Computed values

| Crystal | Symmetry | System | Functional | Result | experiment |
|---|---|---|---|---|---|
| YHf2TaO8 | #119 | - | HSE06 | computed direct band gap 4.720 eV; directionally averaged hole effective mass (harmonic mean) 1.508 m₀ | - |
| B2PSb | #160 | under uniaxial strain of +2% in the [11-20] direction | HSE06 | computed direct band gap 1.515 eV | - |
| wurtzite InP | P63mc | - | PBEsol | computed direct band gap 0.626 eV | InP (P63mc): band gap 1.42 eV (nanostructure, 300 K, photoluminescence) |
| HfRuAl2 | F-43m | - | MN12-SX | computed direct band gap 0.506 eV | - |